TiSSe in R3m, rhombohedral by r2SCAN+rVV10 → calculated smallest direct gap 0.937 eV
zinc-blende GaN by GW (G0W0@PBEsol) → calculated smallest direct gap 2.924 eV [expt.: band gap = 3.3 eV (zincblende, 0 K)]
ordered Ti<sub>0.5</sub>Zr<sub>0.5</sub>O<sub>2</sub> in P-4m2, tetragonal by GW (G0W0@PBE) → calculated smallest direct gap 3.879 eV [expt.: Ti0.5Zr0.5O2 (alloy, Pbcn): band gap = 3.65 eV (diffuse reflectance at room temperature)]
α-rhombohedral B, +1.2% shear strain between [1-100] and [0001] by WC → calculated smallest direct gap 1.683 eV [expt.: B (amorphous): smallest direct gap = 1.38 eV (film, from spectral dependence of imaginary permittivity, optical constants)]
GaB2N3 in Imm2, +1.6% biaxial strain in the (001) plane, other dimensions held by HSE06@PBE → calculated smallest direct gap 4.500 eV
In2Ga2SSe3 in P3m1, -1.5% biaxial strain in the (0001) plane, other dimensions held by HSE06@PBE → calculated smallest direct gap 1.377 eV
GeHfO<sub>4</sub> in P2<sub>1</sub>, monoclinic by HSE06@PBE → calculated smallest direct gap 6.192 eV
Si2CO6 in C2, at 6 GPa by HSE06@PBE → calculated smallest direct gap 9.009 eV
ordered GaTe<sub>0.25</sub>Se<sub>0.75</sub> in P-3m1, trigonal, +4.5% shear strain between [11-20] and [0001] by DFT-LDA → calculated smallest direct gap 0.447 eV
ZrPtS<sub>2</sub>Se<sub>2</sub>, isolated sheet by TPSS → calculated smallest direct gap 1.002 eV
BiTaC<sub>2</sub> in R3m, rhombohedral by DFT-LDA → calculated smallest direct gap 1.283 eV
CdSe, isolated sheet by HSE → calculated smallest direct gap 2.354 eV
anatase TiO2 in I41/amd, -0.5% uniaxial strain along [110] by GFN1-xTB (tight binding) → calculated smallest direct gap 1.777 eV [expt.: unstrained TiO2 (anatase, I41/amd): smallest direct gap = 3.5 eV]
Li5GaN2Te in P4/mmm by GGA-PBEsol → calculated smallest direct gap 0.484 eV
SnGe<sub>2</sub>SeTe<sub>2</sub> in P3m1, trigonal by GGA-PBEsol → calculated smallest direct gap 0.326 eV
HgZnSiSe2S2 in P-4, +3% biaxial strain in the (110) plane by PBE0 → calculated smallest direct gap 2.829 eV
GeSi<sub>2</sub>O<sub>6</sub> in C222, orthorhombic, -1.5% biaxial strain in the (001) plane, other dimensions held by HSE06@PBE → calculated smallest direct gap 6.724 eV
In<sub>4</sub>GaAlP<sub>6</sub> in Cm, monoclinic, +3% uniaxial strain along [100] by HSE → calculated smallest direct gap 1.797 eV
In3GaP2As2 in P-4m2 by HSE03 → calculated smallest direct gap 0.888 eV
Cd2ZnTe3 in P3m1 by PBE0@PBE (remark: doubtful: differences from other cells or methods may come from unequal k-meshes, smearings or other settings) → calculated smallest direct gap 2.048 eV
Mg<sub>6</sub>Se<sub>5</sub>Te in R3, rhombohedral by HSEsol → calculated smallest direct gap 3.353 eV
ordered ZnS<sub>0.5</sub>Se<sub>0.5</sub> in P3m1, trigonal, +2% biaxial strain in the (11-20) plane by GGA-PBEsol → calculated smallest direct gap 1.150 eV
fluorite CaF<sub>2</sub>, -3% biaxial strain in the (001) plane by r²SCAN → calculated smallest direct gap 8.388 eV [expt.: unstrained CaF2 (Fm-3m): smallest direct gap = 12.1 eV (far-UV reflectance)]
InScNP in P3m1, trigonal by r²SCAN → calculated smallest direct gap 1.434 eV
ordered NaTa<sub>0.5</sub>Nb<sub>0.5</sub>O<sub>3</sub> in R3, rhombohedral by PBE0@PBE → calculated smallest direct gap 7.045 eV
NaCl-type SrS, at 3 GPa by HSE06@PBE → calculated smallest direct gap 3.961 eV [expt.: SrS (NaCl structure, Fm-3m) at ambient pressure: smallest direct gap = 4.83 eV (2 K, at X)]
Mg<sub>2</sub>HfGeO<sub>6</sub> in R3, rhombohedral, at 4 GPa by HSE → calculated smallest direct gap 6.609 eV
AlB<sub>2</sub>N<sub>3</sub> in Cmcm, orthorhombic by rev-vdW-DF2 → calculated smallest direct gap 3.294 eV
Mg<sub>3</sub>Sb<sub>2</sub> in Pn-3m, cubic by HSE06@PBE → calculated smallest direct gap 0.955 eV
calcite-type LuBO<sub>3</sub>, -1% biaxial strain in the (0001) plane by r²SCAN → calculated smallest direct gap 6.082 eV
ordered InTe<sub>0.25</sub>Se<sub>0.375</sub>S<sub>0.375</sub> in P3m1, trigonal, +0.8% uniaxial strain along [1-100] by optB88-vdW (remark: doubtful: the gap is so narrow that the bands may be crossed or inverted) → calculated smallest direct gap 0.042 eV
elpasolite Cs<sub>2</sub>NaYCl<sub>6</sub>, at 0.5 GPa by GGA-PBEsol → calculated smallest direct gap 5.034 eV